Simulation summary

formula, symmetry, theory, cell volume per atom [Å³/atom], experiment
Sc2HfIr, Cmcm, r2SCAN, 21, -
Hf3Rh2Si3, Cmcm, r2SCAN, 16, -
ZrIr3B4, P63/m, r2SCAN, 11, -
Ac2CuO4, I4/mmm, r2SCAN, 15, -
Li2Nd2Ge3, Cmcm, r2SCAN, 21, "volume 20.30 Å³/atom (200 K, diffraction)"
Ba3LaZn4, P4/mmm, r2SCAN, 32, -
KNa2IrBr6, R3, r2SCAN+rVV10, 29, -
Ga6Al7, C2/m, r2SCAN, 18, -
graftonite ferrous orthophosphate, -, r2SCAN+U, 12, volume 11.57 Å³/atom (diffraction)
Ta2Nb3, C2/m, r2SCAN, 18, -
RbTlSe3, Cmc21, r2SCAN+rVV10, 31, -
Rb2B2P2S9, Pmn21, r2SCAN+rVV10, 24, -